## intermetallic AlZr6Sn (space group P-6m2)
r²SCAN results
mean atomic volume: 22 Å³ per atom

## TaWVC3 (tantalum tungsten vanadium carbide) (space group R3)
r²SCAN results
D(E) averaged from about 0.2 eV below to about 0.2 eV above EF: 0.760 states/eV per atom
intraband plasma frequency ωp (isotropic average): 4.524 eV
in-plane Drude plasma frequency: 4.791 eV
intraband plasma energy for polarisation parallel to the c axis: 3.937 eV
orientationally averaged ρλ figure of merit: 8.304 10⁻¹⁶ Ω m²
basal-plane resistivity scaling figure of merit (ρ0λ): 7.417 10⁻¹⁶ Ω m²

## CaCdPH (space group R-3m)
B3PW91 results
computed Eg^dir: 2.879 eV

## MoPt2-type VPt2
PBEsol results
ΔEf: -0.6 eV atom⁻¹
experimental value: formation enthalpy -111.6 kJ/mol (direct synthesis calorimetry at 1473 K)

## intermetallic Li7Zn (space group Fm-3m)
PBEsol results
remark: without LO-TO splitting
maximum zone-center phonon frequency (no LO-TO splitting): 399 1/cm

## KIF2 (space group P63/mmc), -1.5% biaxial strain in the (10-10) plane
HSEsol results
computed bandgap energy: 2.9 eV

## VSiSb (space group P4/nmm), on the lattice of NbSiSb
r²SCAN results
average nearest-neighbor distance: 2.681 angstrom
mean distance d_avg of the 9 nearest atoms from the V site: 2.791 angstrom

## TiSi3C4 (space group P3m1)
MS-B86bl results
mean atomic volume: 11 Å³ per atom

## Zn2GeSiP4 (space group I-4)
PET-OMAD-S+D3(BJ) (machine-learned potential) results
mean atomic volume: 19 Å³ per atom

## intermetallic Ni6Au3Zn2Cu (space group C2/m)
mBEEF results
remark: doubtful: it includes the strain energy of another functional's geometry
ΔEf: -0.1 eV atom⁻¹

## RbNCO (space group R3m)
HSE06 results
ρ: 2.255 g/cm^3
average nearest-neighbor distance: 1.642 angstrom
cell length a: 4.457 angstrom
lattice constant c: 16.38 angstrom
mean distance d_avg of the 6 nearest atoms from the Rb site: 2.992 angstrom

## Cd7Se5Te2 (space group R3m)
Stillinger-Weber (force field) results
mean atomic volume: 29 Å³ per atom

## MgBaSi (magnesium barium silicide) (space group P4/nmm)
LDA results
D(E) averaged from about 0.2 eV below to about 0.2 eV above EF: 0.772 states/eV per atom

## intermetallic CaCuZnAl (space group R3m)
r²SCAN results
ab-plane electron-phonon resistivity at 300 K: 9.284 micro-ohm cm
ρph(300 K) along c: 37.22 micro-ohm cm
electron-phonon coupling constant λ: 0.396
average distance an electron travels between collisions at 300 K: 11.63 nm

## LiIrS2 (lithium iridium sulfide) (space group P-3m1)
HISS results
computed bandgap energy: 2.7 eV

## LaCuSb2 (lanthanum copper antimonide) (space group P4/nmm)
r²SCAN results
wavenumber of the lowest-lying optical phonon at the Brillouin zone centre (negative if imaginary): 31.14 1/cm

## intermetallic NbNi2 (space group Immm)
PET-OMat-S (machine-learned potential) results
ΔEf: -0.2 eV atom⁻¹

## MnP-type VS, +0.5% biaxial strain in the (001) plane
HSE06 results
computed bandgap energy: 0.0 eV

## Si5C2Ge3 (space group Cm)
SOGGA results
mean atomic volume: 16 Å³ per atom

## Mg2PbZnSe4 (magnesium lead zinc selenide) (space group I-42m), on the lattice of Mg2HgZnSe4
GLLB-SC results
computed Eg^dir: 3.152 eV

## AgAuAlGaSe4 (space group I-4)
PET-OMAD-S (machine-learned potential) results
remark: doubtful: the cell and its end members may not have kept one structure
mixing energy relative to AgAuGa2Se4 and AgAuAl2Se4 in the I-4 structure: 1.007 meV atom⁻¹

## Ta5MoCN5 (space group P3m1)
r²SCAN results
ab-plane electron-phonon resistivity at 300 K: 36.13 micro-ohm cm
ρph(300 K) along c: 4002 micro-ohm cm
electron-phonon coupling constant λ: 0.252
average distance an electron travels between collisions at 300 K: 4.875 nm

## intermetallic InCu2Sn4 (space group R-3m), -1% biaxial strain in the (11-20) plane
PBEsol results
wavenumber of the lowest-lying optical phonon at the Brillouin zone centre (negative if imaginary): 54.71 1/cm

## LaRu2Ga2 (space group I4/mmm)
r²SCAN+SOC results
mean atomic volume: 19 Å³ per atom

## B19 WIr
SevenNet-0 (machine-learned potential) results
remark: without LO-TO splitting
maximum zone-center phonon frequency (no LO-TO splitting): 156 1/cm

## CaReF6 (space group R-3), -1% biaxial strain in the (11-20) plane
PBEsol results
lattice constant c: 14.37 angstrom
ρ: 3.986 g/cm^3
average nearest-neighbor distance: 1.988 angstrom
smallest first-neighbour distance of rhenium: 1.952 angstrom
first-shell Re bond distance (max.): 1.953 angstrom
strain component in the direction normal to (11-20): -0.096 %

## Mg2Cd3S3Te2 (space group R3m), +0.8% uniaxial strain along [11-20]
PBEsol results
mean atomic volume: 28 Å³ per atom

## BeMg3S2Te2 (space group R3m)
PET-OMat-S (machine-learned potential) results
ΔEf: -1.0 eV atom⁻¹

## Pb2C (lead carbide) (space group I-4m2)
MACE-MPA-0 (machine-learned potential) results
remark: without LO-TO splitting
maximum zone-center phonon frequency (no LO-TO splitting): 401 1/cm

## Mg2Hg3SeTe4 (space group R3m)
r²SCAN results
mean atomic volume: 34 Å³ per atom

## Hf3TiIn (space group Imm2), +3% uniaxial strain along [100], other dimensions held
MACE-MPA-0 (machine-learned potential) results
E_strain: 7.912 meV atom⁻¹
applied uniaxial stress (σ > 0 for tension): 3.733 GPa

## Ba3SrGa4Si4 (space group P-6m2)
PBEsol results
remark: doubtful
cell length a: 8.404 angstrom
smallest first-neighbour distance of gallium: 2.416 angstrom
first-shell Ga bond distance (max.): 2.438 angstrom